Computed values

Calculations on Cu4InGaAl2S8 (Amm2) (ε_[100] = +2%, uniaxial) with SevenNet-l3i5 (machine-learned potential) yield a ΔE vs. the undeformed cell of 2.065 meV per atom and an applied uniaxial stress (σ > 0 for tension) of 1.708 GPa.
With MS1, we obtain for Sc2Bi2TeSe (P4mm) ((100) in-plane biaxial strain of +2%) a density of states N(E) averaged over approximately EF ± 0.2 eV of 0.122 states/eV per atom.
With r²SCAN, we obtain for Pb5Se3Te2 (R-3m) an enthalpy of formation of -0.61 eV per atom.
Calculations on Zr3Rh (Pm-3n) with PET-OMat-S (machine-learned potential) yield a wavenumber of the lowest-lying optical phonon at the Brillouin zone centre (negative if imaginary) of 84.31 cm-1.
As measured, unstrained SnO (P4/nmm) has a volume of 17.46 Å³/atom (diffraction). Calculations on SnO (Pmn21) (-0.5% biaxial strain in the (100) plane) with r2SCAN+D3(BJ) yield a cell volume per atom of 19.0 A^3/atom.
As measured, CO2 (Pa-3) has a Poisson's ratio of 0.26 (80 K). With r2SCAN+D3(BJ), we obtain for CO2 (P4_2/mnm) an elastic tensor component C33 of 14.75 GPa, an elastic tensor component C44 of 8.46 GPa and a Poisson's ratio (Hill) of 0.284.
With HSE06, we obtain for ZrNb2VN4 (P2/m) (spins ferromagnetic) a net spin moment of 0.14 μB per atom.
When LiBr (Fm-3m) at ambient pressure is measured, the volume is 20.81 Å³/atom (diffraction). With optB88-vdW, we obtain for wurtzite LiBr (P = 1.5 GPa) a cell volume per atom of 24.1 A^3/atom.
In the lab, Cu2ZnSnS4 (I-4) shows a volume of 20.02 Å³/atom (293 K, diffraction). With HSE06, we obtain for Cu2ZnSnS4 (I-4) a cell volume per atom of 20.2 A^3/atom.
Experimentally, unstrained FeS (hexagonal troilite, P-62c) has a band gap of 0.04 eV. With PBEsol+SOC, we obtain for FeS (P6_3/mmc) (cell parameters taken from VS) a computed Eg of 0.00 eV.
Calculations on Cd5S3SeTe (R3m) with PBEsol yield a cell volume per atom of 21.6 A^3/atom.
Calculations on Ta2NbW8 (C2/m) (P = 1.5 GPa) with r²SCAN yield a maximum first-shell W–neighbour separation r_max of 2.792 Å and a relative change in volume ΔV/V0 of -0.519 %.